Calculated properties

With r2SCAN+rVV10, we obtain for a two-dimensional structure of β-H₂NiO₂ (2 layers thick) an electron affinity of 0.92 eV.
Calculations on the (001) surface of CoB (Pnma) (7.7 Å thick film) with DFT-LDA yield a mean nearest-neighbor separation of 1.891 angstrom, a distance between the top and bottom atomic planes of the slab of 6.513 angstrom and a shortest interatomic distance of 1.723 angstrom.
With DFT (PBEsol), we obtain for a two-dimensional structure of HfZr₂TaS₈ a density of electronic states g(E) within roughly 0.4 eV on either side of the Fermi level of 0.289 states/eV per atom.
Calculations on a sheet of NiGaS2Br2 (Pmm2) (1 layer) with rVV10 (remark: doubtful) yield a work function φ of 5.82 eV.
With DFT (PBEsol), we obtain for the (010) surface of Si₂P₂S (Cmc2₁) (12.5 Å thick film) a mean nearest-neighbor separation of 2.177 angstrom, a distance between the top and bottom atomic planes of the slab of 10.71 angstrom and a shortest interatomic distance of 2.108 angstrom.
Calculations on Co₂TiSnO₆ (R3) with DFT (PBEsol) yield an E_f of -1.64 eV atom⁻¹.
Calculations on In2Bi (P-6m2) with r2SCAN meta-GGA yield a theoretical band-gap energy of 0.00 eV.
Calculations on ordered Mg₀.₇₅Cd₀.₂₅F₂ (P2/m) with DFT (PBE) (remark: doubtful: the cell isn't fully relaxed) yield a theoretical band-gap energy of 4.63 eV.
Calculations on B₂NP (R3m) with MACE-MPA-0 (machine-learned potential) yield an average volume per atom of 9.0 Å3/atom.
With DFT (PBE), we obtain for the (001) surface of Cu4TiS4 (I-42m) (16.0 Å film) an ionization energy of 5.57 eV.
With rev-vdW-DF2, we obtain for the (001) surface of W₂MoSi₆ (Fmmm) (13.6 Å thick film) a density of electronic states g(E) within roughly 0.2 eV on either side of the Fermi level of 0.404 states/eV per atom.
With DFT (PBE), we obtain for the (010) surface of CuGaSeTe (Cc) (12.3 Å thick film) an ionization energy of 4.84 eV.
With r2SCAN+D3(BJ), we obtain for Se incorporated on the P sublattice in AlGaNP (R3m) (1 of 7 replaced) an energy of substitution of -0.15 eV.
Calculations on the (112̄0) surface of ordered Ta₀.₅Nb₀.₅N (P6̄m2) (7.4 Å thick film) with DFT-LDA yield a work function φ of 3.93 eV.
With r2SCAN meta-GGA, we obtain for the (010) surface of cotunnite (PbCl2) (Pnma) (9.0 Å film) an ionization energy of 7.38 eV.
With DFT-LDA, we obtain for In incorporated on the Cd sublattice (site 1 of 2) in ordered Mg₀.₂₅Cd₀.₂₅Zn₀.₅O (Pm) (1 of 4 replaced) a unit-cell edge length a of 5.292 angstrom, a b-axis lattice constant of 3.285 angstrom, a c-axis lattice parameter of 11.48 angstrom, a ⟨d⟩ from the doped site to its 4 NNs of 2.075 angstrom and a ΔV_atom/V_atom of 0.340 %.
Calculations on the (001) surface of Ba2BiSb2 (Immm) (5.0 Å film) with DFT (PBEsol) yield a work function φ of 1.71 eV.
In the lab, unstrained SiO2 (stishovite, P42/mnm) shows a = 4.18, c = 2.66 Å (298 K). Calculations on stishovite (SiO₂) (P4₂/mnm) (+1% biaxial strain in the (001) plane) with DFT (PBE) yield a unit-cell edge length a of 4.276 angstrom and a c-axis lattice parameter of 2.678 angstrom.
With DFT-LDA, we obtain for the (11-20) surface of GaAlAsSb (P3m1) (8.5 Å film) an electron affinity of 4.24 eV.
Calculations on the (010) surface of AuCuSn₈ (C222) (5.8 Å thick film) with PET-MAD-S 1.6 (machine-learned potential) yield a surface energy γ of 0.30 J/m2.
Calculations on FeNiS₄ (P2/m) with MACE-MPA-0 (machine-learned potential) yield an E_f of -0.36 eV atom⁻¹.
Calculations on a two-dimensional structure of stibnite Sb₂S₃ (2 layers thick) with HSE06@PBE yield an ionization energy of 5.84 eV.
With DFT (PBEsol), we obtain for a thin film exposing the (001) face of MnAlGe (slab thickness of about 12 Å) a work function φ of 4.62 eV.
With DFT-LDA, we obtain for a neutral W-site vacancy in a sheet of WTe₂ (36-atom supercell) a maximum site-projected spin moment of 0.088 Bohr magnetons.
With PET-OMat-S (machine-learned potential), we obtain for Ni3Cd2Sn2 (C2/m) an incompressibility of 83 GPa.
When Co3Sn2S2 (R-3m) is measured, the ordered moment is 0.3 μB (rhombohedral shandite, for Co, earlier transport measurements as cited). Calculations on shandite Co₃Sn₂S₂ with mBJ yield a maximum site-projected spin moment of 1.122 Bohr magnetons.
Calculations on a neutral P-site vacancy (site 1 of 3) in In₆NP₅ (P2) (24-atom supercell) with r2SCAN meta-GGA yield a theoretical width of the largest electronic gap close to EF of 0.220 eV and a theoretical electronic gap between occupied and empty levels of 0.000 eV.
Calculations on a two-dimensional structure of MoPI (P6₃mc) (layer number N = 1) with rev-vdW-DF2 (remark: doubtful) yield a work function φ of 3.61 eV.
Calculations on the (112̄0) surface of YScAlN₃ (P3m1) (9.5 Å thick film) with DFT (PBE) yield a theoretical direct gap Eg,dir of 1.414 eV.
Calculations on a neutral H interstitial in In2NP (R3m) (28-atom cell) with DFT (PBEsol) yield a maximum host-atom displacement of 0.688 angstrom.
With r2SCAN meta-GGA, we obtain for a neutral S-site vacancy (next to 3 Ta) in TaWS₂Se₂ (P3m1) (24-atom supercell) (remark: doubtful) a density of electronic states g(E) within roughly 0.4 eV on either side of the Fermi level of 0.305 states/eV per atom.
With DFT-LDA, we obtain for a neutral Mo-on-As antisite in MoGaAs (Fmm2) (under +0.8% of biaxial strain in the (110) plane, 27-atom cell, from the pure elements) (remark: doubtful: it includes the strain energy of another functional's geometry) a defect formation energy of 2.41 eV.